Calculated properties

formula  symmetry  case  experimental value  theory  remark  result
cubic ordered Ba0.5Sr0.5Zr0.5Ti0.5O3  F-43m  -  -  rigid-ion Morse (force field)  -  shear modulus (Hill average) 90.65 GPa; Young's modulus (Hill average) 231.1 GPa; highest zone-centre vibration of the computed cell 890.0 cm⁻¹; Poisson's ratio (Hill average) 0.275; longitudinal speed of sound in a polycrystal 7.166 km/s; transverse speed of sound in a polycrystal 3.993 km/s
tetragonal HfO3Sr  I4/mcm  -  -  PBEsol  -  volume 13.5 Å³ per atom
HfZr2W3N6  P-6  -  -  PBE  doubtful: it includes the strain energy of another functional's geometry  energy of mixing from HfWN2 and ZrWN2 in the P-6 structure 11.85 meV/atom
orthorhombic Al2O5Zr  Cmcm  -  -  r2SCAN  -  lattice constant a 3.632 Å; lattice constant b 9.538 Å; lattice constant c 10.29 Å; density 4.196 g/cm³; mean distance to the nearest neighbour 1.883 Å; mean distance from Zr to its 6 nearest neighbours 2.098 Å
Pb2SSe  R-3m  -  PbS0.5Se0.5 (alloy, Fm-3m): band gap 0.33 eV (300 K)  HSE06  -  calculated band gap 0.72 eV
trigonal Al2Ge2La  P-3m1  (11-20) face, 6.5 Å film  -  PBEsol  -  work function 3.69 eV
tetragonal ordered Rb0.5K0.5TcO4  I-4  -  -  WC  -  calculated band gap 3.54 eV
1T-HfSe2  P-3m1  sheet, 4 layers  -  r²SCAN+D3(BJ)  -  ionization potential 5.87 eV
Al2Ga2PAs2Sb  Cm  -  -  GFN1-xTB (tight binding)  -  shear modulus (Hill average) 28.05 GPa; Young's modulus (Hill average) 73.36 GPa; highest zone-centre vibration of the computed cell 376.3 cm⁻¹; energy of mixing from Ga4PAs2Sb and Al4PAs2Sb in the Cm structure -30.62 meV/atom
tetragonal FeGa3  P42/mnm  (001) face, 9.8 Å film  -  PBE  doubtful  surface energy 1.74 J/m²
orthorhombic ordered Ge0.5Si0.5O2  C2221  nitrogen substituting for oxygen (site 1 of 2), 6.25% N  -  PBEsol  -  net spin moment of the cell 1 μB; largest spin moment on one atom 0.546 μB
rhombohedral GeS  R3m  -  -  rVV10  -  elastic constant C44 32.30 GPa; Poisson's ratio (Hill average) 0.254; longitudinal speed of sound in a polycrystal 4.304 km/s; transverse speed of sound in a polycrystal 2.473 km/s; elastic Debye temperature 292.4 K
monoclinic As2Ta  C2/m  (100) face, 12.3 Å film  -  PBEsol  -  work function 4.83 eV
triclinic ordered Hf0.25Zr0.75O2  P1  -  -  revTPSS  doubtful: it includes the strain energy of another functional's geometry  energy of mixing from HfO2 and ZrO2 in the Pca21 structure 0.411 meV/atom
trigonal BrI2P3Zn6  P31m  -  -  PBEsol  -  energy of formation -0.35 eV per atom
alpha-cristobalite SiO2  P41212  -  SiO2 (P42/mnm): optical gap 8.75 eV (single crystal, 290 K, optical absorption threshold)  HSE06  -  calculated smallest direct gap 7.398 eV